Calculated properties

Ga4Al2P3As3 (P3m1) (+1% uniaxial strain along [11-20], other dimensions held) was studied in DFT-LDA, where its CBM effective mass equals 0.10 mₑ.

Within r²SCAN, Ag2H6SeSO10 (P1) is found to have a G_VRH of 7.15 GPa, a polycrystalline Young's modulus (Hill) of 19.98 GPa, a Poisson's ratio νH in the Hill approximation of 0.396, a longitudinal sound velocity vl (polycrystalline) of 3.441 km s⁻¹ and a transverse sound velocity vt of the polycrystalline aggregate of 1.426 km s⁻¹.

Within r²SCAN, a free-standing 2D crystal of Ta3NbS8 (+2% biaxial strain in its plane) (remark: without LO-TO splitting) is found to have a highest Γ-point phonon frequency of 394 1/cm.

Al2BP3 (C222) was studied in PET-OMAD-S (machine-learned potential), where its total energy with respect to the I-4m2-ordered phase equals -39.28 meV/atom.

PbTaP2Cl (Ima2) was studied in PET-OMAD-S (machine-learned potential), where its lowest optical phonon frequency at Γ (imaginary shown as negative) equals -99.25 1/cm.

Within GGA-PBEsol, GeSiN2O (Cc) (-1% uniaxial strain along [010]) is found to have a distance from Ge to its farthest first-shell neighbor of 1.829 angstrom and a ⟨ε⊥⟩ of 0.136 %.

WMoSe3Te (P3m1) (-2.4% biaxial strain in the (0001) plane) was studied in PET-OMAD-S+D3(BJ) (machine-learned potential), where its atomic volume equals 19.1 Å³ per atom.

A free-standing 2D crystal of GeCrTe3 (+1.2% biaxial strain in its plane) was studied in HSE, where its electron affinity χ equals 4.36 eV.

Within DFT-LDA, orthorhombic BaCl2 (Pnma) is found to have a G_VRH of 15.83 GPa, a polycrystalline Young's modulus (Hill) of 42.34 GPa, a Poisson's ratio νH in the Hill approximation of 0.338, a longitudinal sound velocity vl (polycrystalline) of 3.894 km s⁻¹ and a transverse sound velocity vt of the polycrystalline aggregate of 1.929 km s⁻¹.

PbTaGe2 (Pmm2) was studied in RPBE (remark: doubtful), where its density of states within about 0.2 eV of the Fermi energy equals 0.412 states/eV per atom.

thulium antimonide (P6_3/mmc) was studied in GGA-PBE, where its magnetic moment equals 0.76 Bohr magnetons per atom.

PtSn4 (Ccce) (+1% biaxial strain in the (001) plane) was studied in r²SCAN (remark: doubtful), where its total energy per atom referenced to zero strain equals 1.846 meV/atom.

Within GGA-PBE, Ta3Ge2Si4 (C2) (-2% uniaxial strain along [100]) is found to have a density of states within about 0.2 eV of the Fermi energy of 0.389 states/eV per atom, a total energy per atom referenced to zero strain of 6.266 meV/atom and a uniaxial stress (tension positive) of -6.602 GPa.

Within SevenNet-l3i5 (machine-learned potential), hafnium germanate (P-4m2) (remark: without LO-TO splitting) is found to have a highest Γ-point phonon frequency of 727 1/cm.

Gd2Mn2O5 (Pbam) was studied in PBE+U, where its length of lattice vector a equals 6.322 angstrom, its b equals 11.55 angstrom and its c-axis length equals 3.543 angstrom.

Ca4SiIBr3 (P-43m) was studied in DFT-LDA, where its atomic volume equals 34.9 Å³ per atom.

4H-silicon carbide (P6_3mc) was studied in GGA-PBE, where its atomic volume equals 10.5 Å³ per atom. As measured, SiC (51-layer polytype, R3m) has a volume of 10.34 Å³/atom (diffraction).

Within GGA-PBEsol, CuSnP2 (I-42d) is found to have a lowest optical phonon frequency at Γ (imaginary shown as negative) of 84.49 1/cm.

monoclinic aluminum niobate (C2/m) (+1.2% uniaxial strain along [100]) was studied in GGA-PBEsol, where its distance from Nb to its farthest first-shell neighbor equals 2.288 angstrom and its ⟨ε⊥⟩ equals -0.328 %.

Within PBE+U, Na3VF8 (Cmcm) is found to have a max. atomic spin moment ms of 0.000 Bohr magnetons.

Within MACE-MPA-0 (machine-learned potential), NiCo2Al2 (P3m1) is found to have a G_VRH of 47.09 GPa, a polycrystalline Young's modulus (Hill) of 126.4 GPa, a C11 of 214.1 GPa, a C12 of 123.0 GPa, a C13 of 76.72 GPa and a C33 of 226.6 GPa.

Within GGA-PBEsol, InAlNSb (Cm) (+1% biaxial strain in the (010) plane) is found to have an atomic volume of 19.8 Å³ per atom.

Within r²SCAN, Cu2In2S3Se (C2) is found to have a formation energy per atom of -0.63 eV atom⁻¹.

LaYAl2O6 (R32) (-1% uniaxial strain along [0001]) was studied in HSE06@PBE, where its computed direct gap Eg,dir equals 6.733 eV.